Calculated properties

Experimentally, unstrained PtFe3 (Pm-3m) has a volume of 12.97 Å³/atom (diffraction). With MEAM (force field), we obtain for L12 PtFe3 (space group Pm-3m) (-1% [001] uniaxial strain) a volume per atom of 12.6 Å³/atom. With DFT (LDA), we obtain for MoW2 (space group Cmme) (biaxial ε_∥ = +3.6%, (001) plane) a volume per atom of 16.0 Å³/atom.